Calculated properties

Crystal; Symmetry; Case; Theory; Calculated widest gap near the Fermi level [eV]; Calculated gap between filled and empty levels [eV]; measured
Cd3ZnO4; Pmn21; Bi replacing Cd (Bi_{Cd}) (site 1 of 2), 1 in every 12 substituted; GAM; 0.995; 0.000; undoped Cd3ZnO4 (alloy, Fm-3m): optical gap 2.8 eV
Hf3Zr2S6Se4; P3m1; -; HLE16; 0.499; 0.499; -